Computed values

Within optPBE-vdW, Sr2GeI6 [R-3m] is found to have a hole mass (harmonic mean over directions) of 1.829 m_e.

orthorhombic Zr2TiNb6 [Fmmm] was studied in r²SCAN, where its density of states within about 0.4 eV of the Fermi level equals 1.389 states/eV per atom, its highest zone-centre vibration of the computed cell equals 187.3 cm⁻¹ and its energy of mixing from TiNb2 and ZrNb2 in the I4/mmm structure equals 13.73 meV/atom.

Within MACE-MPA-0 (machine-learned potential), monoclinic Mn2Fe2PdPt [P2/m] (constrained to the Mn2Fe2PdNi lattice) is found to have a lowest optical phonon at the zone centre (negative if imaginary) of 87.08 cm⁻¹.

Within HSEsol, triclinic ordered CaSn0.5Ge0.5Cl4 [P-1] is found to have a computed band gap of 3.6 eV.

Within r²SCAN, tetragonal SrNb2Ir2 [I4/mmm] is found to have a volume of 21 Å³/atom.

V2PtC [R3m] was studied in HSE, where its density of states within about 0.2 eV of the Fermi level equals 0.523 states/eV per atom, its mean Fermi velocity equals 3.890 10⁵ m/s, its shear modulus (Hill average) equals 129.4 GPa, its Young's modulus (Hill average) equals 335.7 GPa, its elastic constant C11 equals 445.1 GPa and its elastic constant C12 equals 176.3 GPa.

Within PET-OMat-S (machine-learned potential), tetragonal VNi [P4/mmm] (remark: without LO-TO splitting) is found to have a highest zone-center phonon of 276 cm-1.

Within r2SCAN+D3(BJ)+SOC, triclinic Hf3STe4Se [P1] is found to have a density of states within about 0.4 eV of the Fermi level of 0.151 states/eV per atom.

monoclinic CsBr2 [C2/m] (constrained to the FrBr2 lattice) was studied in HSE, where its lowest optical phonon at the zone centre (negative if imaginary) equals 16.02 cm⁻¹.

orthorhombic ordered In0.5Ga0.5P0.75Sb0.25 [Cmm2] was studied in GGA-PBEsol, where its shear modulus (Hill average) equals 33.79 GPa, its Young's modulus (Hill average) equals 86.37 GPa, its Poisson's ratio (Hill average) equals 0.278, its Vickers hardness (empirical estimate) equals 5.103 GPa, its longitudinal speed of sound in a polycrystal equals 4.730 km/s and its transverse speed of sound in a polycrystal equals 2.623 km/s.

hexagonal MoSi2 ([1-100], [0001] shear strain component = +3.6%) was studied in r²SCAN (remark: without LO-TO splitting), where its highest zone-center phonon equals 420 cm-1. As measured, unstrained MoSi2 (I4/mmm) has a highest zone-centre phonon of 440 cm⁻¹ (Raman scattering).

orthorhombic HfGe2 [Fddd] was studied in PET-OMat-S (machine-learned potential), where its volume equals 18 Å³/atom. Measurements on HfGe2 (Cmcm) find a volume of 18.03 Å³/atom (diffraction).

Within r2SCAN-L, rock-salt CaO [Fm-3m] is found to have a volume of 14 Å³/atom. Experimentally, it has a volume of 13.91 Å³/atom (diffraction).

Within DFT-LDA, Al2Ga2GeSb2Te [C2] is found to have a volume of 27 Å³/atom.

Within optB86b-vdW, orthorhombic Hf2ZrN [Immm] is found to have a density of states within about 0.2 eV of the Fermi level of 0.675 states/eV per atom and a mean Fermi velocity of 3.006 10⁵ m/s.

Sn2GeSi [R3m] (-3% biaxial strain in the (0001) plane) was studied in GFN1-xTB (tight binding), where its volume equals 27 Å³/atom.

tetragonal Y2OsAgC [P4/mmm] was studied in r²SCAN, where its lowest optical phonon at the zone centre (negative if imaginary) equals 49.98 cm⁻¹.

SrCdO2 [R-3m] was studied in mBJ (remark: doubtful), where its hole mass (harmonic mean over directions) equals 1.164 m_e.

tetragonal Pt2AuCu [P4mm] was studied in GGA-PBEsol, where its bulk modulus equals 225 GPa.

Within r²SCAN, orthorhombic WCo [Pmma] (biaxially strained by +1.5% in the (001) plane) is found to have a lowest optical phonon at the zone centre (negative if imaginary) of 62.65 cm⁻¹.

Within GGA-PBEsol, CsLaSe2 [R-3m] is found to have a long-wavelength refractive index (mean over directions) of 2.336 and a birefringence (extraordinary less ordinary index) of -0.234.

Ga2NSb [Pmc21] (at 2 GPa) was studied in HSE, where its computed band gap equals 0.0 eV.

hexagonal NaGeSb [P63mc] was studied in r²SCAN, where its lowest optical phonon at the zone centre (negative if imaginary) equals 33.03 cm⁻¹.

Within AM05, rhombohedral ZrNbC2 [R-3m] is found to have a density of states within about 0.2 eV of the Fermi level of 0.312 states/eV per atom and a mean Fermi velocity of 6.405 10⁵ m/s.